Calculated properties

HSE06 run on Ir8Pt in #139, Vac_Ir^{×} center (next to 11 Ir and 1 Pt), simulation box of 27 atoms finished: DOS within ~0.4 eV of EF = 0.741 states/eV per atom
r2SCAN run on NaUO4 in R-3m, neutral O vacancy (4-fold site), 24-atom cell (remark: doubtful) finished: DOS within ~0.4 eV of EF = 0.346 states/eV per atom, DOS spin polarization near EF = -58.25 %
MS-PBEl run on La6Rh2CoPt in #146, H_i^{×} center, simulation box of 30 atoms finished: DOS within ~0.4 eV of EF = 0.689 states/eV per atom
HSE06 run on ZrTi2VN4 in #22, Va_N^{×} center (next to 3 Ti, 1 V and 2 Zr), simulation box of 32 atoms finished: DOS within ~0.4 eV of EF = 0.166 states/eV per atom, DOS spin polarization near EF = 8.64 %, total magnetic moment per cell = 2.251 μB, highest spin moment of any atom = 2.050 μB
PBEsol run on FeIrO4 in #109 finished: DOS within ~0.4 eV of EF = 0.529 states/eV per atom, highest spin moment of any atom = 1.063 μB
r2SCAN+SOC run on TaCo2Al in #225 finished: DOS within ~0.4 eV of EF = 0.225 states/eV per atom, highest spin moment of any atom = 1.145 μB, maximum on-site orbital magnetic moment (absolute value) = 0.045 μB; vs experimental value: ordered moment = 0.75 μB (for Co)
PBEsol run on Zr2Ti4MoN7 in #2, Vac_N^{×} center (next to 2 Mo and 4 Ti), simulation box of 42 atoms finished: DOS within ~0.4 eV of EF = 0.374 states/eV per atom
PBEsol run on Ta16Cu2Au2AlGa3 in #97 finished: DOS within ~0.4 eV of EF = 0.674 states/eV per atom, energy of mixing ΔE_mix (reference states: Ta8CuAuGa2 and Ta8CuAuAl2, both in space group P422) = 5.216 meV atom⁻¹
HSE06 run on La8FeGa2 in #2 finished: DOS within ~0.4 eV of EF = 0.742 states/eV per atom
LDA run on MoAl5 in #167, Ag_Mo center, 12.5% Ag substitution finished: DOS within ~0.4 eV of EF = 0.320 states/eV per atom
TM run on TiMnFe4 in F-43m, neutral Fe vacancy, 24-atom cell (remark: doubtful) finished: DOS within ~0.4 eV of EF = 0.931 states/eV per atom, DOS spin polarization near EF = 8.38 %, total magnetic moment per cell = 36.96 μB, highest spin moment of any atom = 3.346 μB
PBEsol run on Pt2Ni3 in #139, Ga_Pt center, on 1 of 10 sublattice sites finished: DOS within ~0.4 eV of EF = 1.472 states/eV per atom, DOS spin polarization near EF = -42.19 %, total magnetic moment per cell = 10.57 μB, highest spin moment of any atom = 0.686 μB